Simulation summary

[r2SCAN+D3(BJ)] BiIr2NbS8 (No. 31), -2% (001) biaxial strain (remark: doubtful: the gap is so narrow that the bands may be crossed or inverted): theoretical band gap = 0.06 eV
[DFT (LDA)] Ti2CGe MAX phase (P63/mmc), +2% uniaxial strain along [0001]: theoretical band gap = 0.00 eV; vs experiment: unstrained Ti2CGe (P63/mmc): band gap 0 eV (a metal, no gap)
[DFT (LDA)] S4SiSn (No. 5): theoretical band gap = 1.61 eV
[revPBE] InGaSbAs (Pmm2): theoretical band gap = 0.00 eV
[r2SCAN0] O2PbSr (No. 123): theoretical band gap = 1.61 eV
[vdW-DF-cx] CdZnSnO4 (Pmma), +0.8% biaxial strain in the (001) plane: theoretical band gap = 0.33 eV
[PBE0@PBE] MgZn5O6 (P3m1): theoretical band gap = 3.41 eV
[WC] zinc telluride (No. 216): theoretical band gap = 1.20 eV; vs experiment: band gap 2.26 eV (cubic, 300 K)
[DFT-r2SCAN] LiH (Fm-3m), -3% biaxial strain in the (111) plane: theoretical band gap = 3.60 eV
[DFT-PBE] HfO2PbS (No. 123), at 12 GPa: theoretical band gap = 1.36 eV
[DFT-PBE] CaBi2O4 (Cmcm): theoretical band gap = 1.12 eV
[PBE0] AlBi2Ga (No. 115), in the GaAlSb2 lattice: theoretical band gap = 0.41 eV
[DFT-PBEsol] LaAl2 (Cmmm): theoretical band gap = 0.00 eV; vs experiment: LaAl2 (Fd-3m): band gap 0 eV (a metal, no gap)
[DFT-HSE06] S3TeW2 (No. 156), P3m1 chemical order, 20% hetero-pairs: theoretical band gap = 0.98 eV
[DFT-PBE] PtSe4Sn (No. 164): theoretical band gap = 0.00 eV
[DFT (LDA)] GeSi3 (No. 8), uniaxial strain ε = -1.5% along [100]: theoretical band gap = 0.33 eV
[DFT-r2SCAN] CdHgS2 (No. 156): theoretical band gap = 0.61 eV
[DFT-PBEsol] MnSe4SrTi (No. 74), +1.5% (001) biaxial strain: theoretical band gap = 0.00 eV
[DFT-PBE] BiGaSeTe2, nanosheet: theoretical band gap = 0.99 eV
[DFT-r2SCAN] ClCu3S3Te (No. 160), +2% (0001) biaxial strain: theoretical band gap = 0.87 eV
[DFT-HSE06] BaClCsI2 (No. 47), in the CsPbClI2 lattice: theoretical band gap = 4.08 eV
[SCAN] tin monotelluride (No. 166): theoretical band gap = 0.00 eV; vs experiment: SnTe (Fm-3m): band gap 0.2 eV
[HSEsol] stannite CZGS, in the Cu2ZnSnS4 lattice: theoretical band gap = 1.31 eV; vs experiment: unstrained Cu2ZnGeS4 (stannite, I-42m): band gap 2.25 eV (300 K, direct)
[GW (G₀W₀@LDA)] zinc-blende boron nitride, +1% (001) biaxial strain: theoretical band gap = 6.03 eV; vs experiment: unstrained BN (cubic, F-43m): band gap 6.0 eV
[PBE0@PBE] germanium(II) iodide, nanosheet: theoretical band gap = 3.53 eV
[DFT-PBEsol] In2NP (P3m1), +1.6% biaxial strain in the (10-10) plane, other dimensions held: theoretical band gap = 0.00 eV
[HSE06@PBE] Al2AsSb (No. 160): theoretical band gap = 0.99 eV
[DFT-PBE] Mg3SnSi2N6 (P31m): theoretical band gap = 0.40 eV
[HSE06@PBE] Bi3SbSe6, nanosheet: theoretical band gap = 1.23 eV
[DFT-PBEsol] silver plumbite (No. 15): theoretical band gap = 1.25 eV
[DFT-r2SCAN] PbZn4SeTe4 (R3m): theoretical band gap = 0.58 eV
[HSE06@PBE] Al4GaInN6 (No. 156), (0001) biaxial strain, ε_∥ = +1.5%, ε_⊥ = 0: theoretical band gap = 2.61 eV